MACE-MPA-0 (machine-learned potential) gives IrRhNiAl3 [P3m1, no. 156] a bulk modulus K of 200 GPa.
Measurements on unstrained SrTiO3 (Pm-3m) find a volume of 11.91 Å³/atom (diffraction). MACE-MPA-0+D3(BJ) (machine-learned potential) gives cubic strontium titanium oxide [Pm-3m, no. 221] (-3.6% (110) biaxial strain) an average volume per atom of 11.4 A^3/atom.
r²SCAN gives InGaS3 [C2/m] (+1% biaxial strain in the (001) plane, other dimensions held) an E_strained − E_unstrained of 1.910 meV atom⁻¹ and an average of the two in-plane principal stresses (tension taken as positive) of 1.488 GPa.
In experiments on GaAs (P63mc), the highest zone-centre phonon is 267 cm⁻¹ (nanostructure, Raman scattering at room temperature). MACE-MPA-0 (machine-learned potential) gives wurtzite gallium(III) arsenide (-3% (0001) biaxial strain) (remark: without LO-TO splitting) an ω_max(Γ) of 261 cm⁻¹.
rev-vdW-DF2 predicts that Ti3Bi [P63/mmc] (remark: doubtful: it includes the strain energy of another functional's geometry) has a formation energy from the elements of -0.12 eV atom⁻¹.
rigid-ion Morse (force field) predicts that MgZn2O3 [C222] has an average volume per atom of 11.8 A^3/atom.
EAM (force field) predicts that PtCuAl2 [P2/m, no. 10] (remark: doubtful: it relaxed to a cell whose proportions differ from the given one's by over 8%; without LO-TO splitting) has an ω_max(Γ) of 349 cm⁻¹.
PBE gives KNaNiF4 [Fmm2, no. 42] (at 7.5 GPa) a cell parameter a of 5.477 Å, a b-axis length of 5.476 Å, a c of 12.11 Å, a mass density of 3.599 g/cm3, a mean NN distance of 2.062 Å and a d_min(Ni–first shell) of 1.940 Å.
In the lab, ScFe2 (Fd-3m) shows a volume of 14.53 Å³/atom (diffraction). PBEsol gives MgZn2-type ScFe2 an average volume per atom of 13.4 A^3/atom.
revPBE gives Cs2CuAlCl6 [P4/mmm, no. 123] (lattice fixed to that of Cs2CuAlBr6) an electronic DOS in a window of about ±0.2 eV centered on the Fermi energy of 0.053 states/eV per atom.
PBE+D3 gives ordered Ga0.8Al0.2As [I-4, no. 82] a CBM effective mass of 0.04 m₀.
PET-OMAD-S (machine-learned potential) predicts that Ga4P2AsSb [Cm] has a formation energy from the elements of -0.28 eV atom⁻¹.
As measured, HfSe2 (P-3m1) has a smallest direct gap of 2.02 eV (1T, reflectivity). HSE06 predicts that 1T-hafnium diselenide [P-3m1, no. 164] has a calculated direct gap E_g,dir of 2.149 eV.
When Ni2MnIn (Fm-3m) is measured, the saturation moment per atom is 1.1 μB. r²SCAN predicts that Ni2MnIn [Fm-3m, no. 225] has a magnetic moment per atom of 1.22 Bohr magnetons per atom.
MACE-MPA-0 (machine-learned potential) gives Zr3Co3Ge2Si [P-6, no. 174] a G_Hill of 80.40 GPa, an E_VRH of 208.0 GPa, a c11 of 242.3 GPa, a c12 of 112.0 GPa, a c13 of 139.2 GPa and a c33 of 250.7 GPa.
PET-MAD-S 1.6+D3(BJ) (machine-learned potential) predicts that ordered Sn0.25Si0.25Ge0.5 [P3m1, no. 156] (-1.2% uniaxial strain parallel to [11-20]) has an average volume per atom of 24.7 A^3/atom.
AM05 predicts that PtPdSi2 [Pmc2_1, no. 26] (+3% (001) biaxial strain) has a calculated band gap of 0.00 eV.
PBE+D3(BJ) gives Ga3SeS2 [C2/m, no. 12] (+1.6% equibiaxial strain in (010), other strain components zero) a mean NN distance of 2.380 Å, a d_min(S–first shell) of 2.361 Å and a maximum distance from S to its first-shell neighbors of 2.367 Å.
PBE predicts that titanium diselenide (TiSe2) [P4_2/nmc, no. 137] has a formation energy from the elements of -0.76 eV atom⁻¹.
PBEsol predicts that Pb2SnHfO6 [R3m, no. 160] has a formation energy from the elements of -2.03 eV atom⁻¹.
EAM (force field) gives Cu [Fm-3m] (+3% uniaxial strain along [111], other dimensions held) an E_strained − E_unstrained of 7.996 meV atom⁻¹ and an axial stress under uniaxial loading (tensile positive) of 6.980 GPa.
PBEsol gives Mg10AlAs [Amm2, no. 38] (-1.2% uniaxial strain parallel to [010]) an electronic DOS in a window of about ±0.4 eV centered on the Fermi energy of 0.395 states/eV per atom, an E_strained − E_unstrained of 0.655 meV atom⁻¹ and an axial stress under uniaxial loading (tensile positive) of -0.866 GPa.
PBE gives YScTa2O8 [P2, no. 3] (remark: doubtful: it includes the strain energy of another functional's geometry) a formation energy from the elements of -3.19 eV atom⁻¹.
Experiment gives LaAg (Pm-3m) a volume of 26.58 Å³/atom (diffraction). r2SCAN+rVV10 gives B2 LaAg an average volume per atom of 27.2 A^3/atom.